| Crystal | Symmetry | Case | Method | Remark | Result | observed |
|---|---|---|---|---|---|---|
| zinc selenide ZnSe | I4/m | - | GGA-PBEsol | - | lowest optical-branch frequency at the BZ center (negative for an imaginary mode) 41.70 1/cm | - |
| Sn2Si3Ge5 | R3m | +0.75% shear strain between [0001] and [1-100] | GGA-PBEsol | - | lowest optical-branch frequency at the BZ center (negative for an imaginary mode) 36.15 1/cm | - |
| Sr$_{3}$Al$_{2}$As$_{3}$P | C2 | - | HSE | - | lowest optical-branch frequency at the BZ center (negative for an imaginary mode) 58.08 1/cm | - |
| sodium gallium selenide NaGaSe$_{2}$ | I$\bar{4}$2d | - | GGA-PBEsol | - | lowest optical-branch frequency at the BZ center (negative for an imaginary mode) 50.58 1/cm; orientationally averaged electronic relative permittivity ε$_{r}$,∞ 5.635; long-wavelength index of refraction (isotropic average) 2.374 | - |
| CdGaSbSe | R3m | - | GGA-PBEsol | - | lowest optical-branch frequency at the BZ center (negative for an imaginary mode) 37.96 1/cm | - |
| V3Pb | Pm-3n | on the lattice of V3Pt | HSE | - | lowest optical-branch frequency at the BZ center (negative for an imaginary mode) 88.92 1/cm | - |
| magnesium mercury zinc selenide MgHg$_{2}$Zn$_{3}$Se$_{6}$ | P3m1 | - | MACE-MPA-0+D3(BJ) (machine-learned potential) | - | lowest optical-branch frequency at the BZ center (negative for an imaginary mode) 16.99 1/cm | - |
| Ba$_{2}$AuO$_{2}$Cl | R$\bar{3}$m | (11$\bar{2}$0) in-plane biaxial strain of +2%, no out-of-plane cell relaxation | r²SCAN | - | lowest optical-branch frequency at the BZ center (negative for an imaginary mode) 39.22 1/cm; orientationally averaged electronic relative permittivity ε$_{r}$,∞ 3.397; long-wavelength index of refraction (isotropic average) 1.843 | - |
| Ba2Tl2O5 | Ima2 | - | MACE-MPA-0 (machine-learned potential) | - | lowest optical-branch frequency at the BZ center (negative for an imaginary mode) 54.70 1/cm | - |
| gamma-InSe | R3m | at 4 GPa | r²SCAN+D3(BJ) | - | lowest optical-branch frequency at the BZ center (negative for an imaginary mode) 43.23 1/cm; orientation-averaged phonon thermal conductivity at 300 K 7.707 W/mK; 300 K lattice thermal conductivity (LTC) transverse to the c axis 9.185 W/mK; phonon thermal conductivity along the c-axis at 300 K 4.752 W/mK; directionally averaged lattice thermal conductivity at 300 K without isotope scattering 7.850 W/mK | InSe (R3m) at ambient pressure: thermal conductivity = 0.76 W/(m K) (along c, 295 K, time-domain thermoreflectance); InSe (γ, R3m) at ambient pressure: thermal conductivity = 8.5 W/(m K) (in the basal plane), thermal conductivity = 10.42 W/(m K) (in the basal plane) |
| WMoPt2 | P4/mmm | - | DFT-LDA | - | lowest optical-branch frequency at the BZ center (negative for an imaginary mode) 95.69 1/cm | - |
| Cu2ZnGeTe4 | I-4 | +2% uniaxial strain along [100] | r²SCAN | - | lowest optical-branch frequency at the BZ center (negative for an imaginary mode) 56.24 1/cm | - |
| GaSn3C3N | Pm | - | SevenNet-0 (machine-learned potential) | - | lowest optical-branch frequency at the BZ center (negative for an imaginary mode) 91.37 1/cm | - |
| γ-GeTe | Pnma | +3% biaxial strain in the (001) plane | r²SCAN+rVV10 | - | lowest optical-branch frequency at the BZ center (negative for an imaginary mode) -26.41 1/cm | - |
| W$_{2}$Ru$_{2}$CuAl$_{3}$ intermetallic | P4mm | - | GGA-PBEsol | - | lowest optical-branch frequency at the BZ center (negative for an imaginary mode) 106.4 1/cm; basal-plane ρ$_{e}$-ph at 300 K 43.66 micro-ohm cm; phonon-induced electrical resistivity in the c direction at 300 K 78.61 micro-ohm cm; electron-phonon coupling constant λ 0.703; electron MFP at 300 K 2.673 nm | - |
| In$_{4}$Se$_{3}$S | R3m | at 0.5 GPa | HSE06+D3(BJ) | - | lowest optical-branch frequency at the BZ center (negative for an imaginary mode) 24.86 1/cm | - |
| RaSrMgMoO$_{6}$ | F$\bar{4}$3m | - | r²SCAN+D3(BJ) | - | lowest optical-branch frequency at the BZ center (negative for an imaginary mode) 53.62 1/cm; orientationally averaged electronic relative permittivity ε$_{r}$,∞ 4.487; long-wavelength index of refraction (isotropic average) 2.118; n$_{e}$ − n$_{o}$ 0.000 | - |
| calcium nickel tin oxide CaNi$_{2}$Sn$_{2}$O$_{7}$ | I4/mmm | - | rigid-ion Morse (force field) | not the ground state | lowest optical-branch frequency at the BZ center (negative for an imaginary mode) -27.70 1/cm | - |
| calcium copper antimonide Ca$_{2}$Cu$_{3}$Sb | R$\bar{3}$m | - | MACE-MPA-0 (machine-learned potential) | doubtful: it relaxed to a cell whose proportions differ from the given one's by over 8% | lowest optical-branch frequency at the BZ center (negative for an imaginary mode) 76.41 1/cm | - |
| calcium cobalt silicide CaCo$_{2}$Si$_{2}$ | I4/mmm | -2.4% equibiaxial strain in (001) | HSE | - | lowest optical-branch frequency at the BZ center (negative for an imaginary mode) 225.9 1/cm | - |
| Ca4BiTe2Br | I4/mmm | - | DFT-LDA | - | lowest optical-branch frequency at the BZ center (negative for an imaginary mode) 52.92 1/cm | - |
| cubic antiperovskite Sr$_{3}$GeO | - | constrained to the Sr$_{3}$SnO lattice | BEEF-vdW | doubtful | lowest optical-branch frequency at the BZ center (negative for an imaginary mode) 43.43 1/cm | - |
| AuCuGa2O4 | P-6m2 | at 4 GPa | PBEsol+D3(BJ) | - | lowest optical-branch frequency at the BZ center (negative for an imaginary mode) 21.22 1/cm | - |
| Sb$_{4}$Se$_{3}$ | R$\bar{3}$m | at 3 GPa | rVV10 | - | lowest optical-branch frequency at the BZ center (negative for an imaginary mode) 39.18 1/cm | - |